1. La2SeF2Cl2 in No. 166, +2.4% uniaxial deformation along [1-100], cell otherwise fixed: LDA strain energy 5.379 meV/atom, stress along the uniaxial loading direction (positive for tension) 3.252 GPa
2. Pt5Au in P-62m, on the lattice of Pt5Cu: r2SCAN (remark: doubtful) ab-plane unscreened plasma frequency 6.318 eV
3. HfV2PtS8 in No. 12, lattice parameters set to HfSn2PtS8 values: vdW-DF-cx theoretical electronic band gap 0.00 eV
4. CuO in No. 62: LDA mean atomic volume 9.2 Å^3/atom; vs measured: CuO (C2/c): volume = 10.13 Å³/atom (diffraction)
5. LiLu2NbO6 in No. 146: r2SCAN lowest zone-center optical phonon frequency (negative if imaginary) 111.6 cm^-1, ⟨ε_∞⟩ 4.022, polarization-averaged long-wavelength refractive index 2.006, signed birefringence (n_ε − n_ω) -0.062
6. ZrGaAl2 in I4/mmm, at 5 GPa: r2SCAN mean atomic volume 16.7 Å^3/atom
7. ZrAgSn in No. 107: r2SCAN+D3(BJ)-ATM basal-plane resistivity scaling figure of merit (ρ_0λ) 10.75 10⁻¹⁶ Ω m², ρ_0 × λ (∥ c) 21.47 10⁻¹⁶ Ω m²
8. Ag2SrSnCl6 in No. 146: DD-RSH-CAM+SOC theoretical electronic band gap 5.56 eV
9. WPt2Cu in No. 123: LAK mean atomic volume 14.9 Å^3/atom
10. KTaF6 in Fm-3m: PBEsol+D3(BJ)-ATM static dielectric constant 3.6
11. Cd2HgZnSe4 in Cm, +0.8% biaxial strain in the (001) plane: PBEsol mean atomic volume 26.9 Å^3/atom
12. SrCaAu2Ga2 in P-3m1, +1.5% uniaxial strain along [1-100]: PBEsol lowest zone-center optical phonon frequency (negative if imaginary) 56.54 cm^-1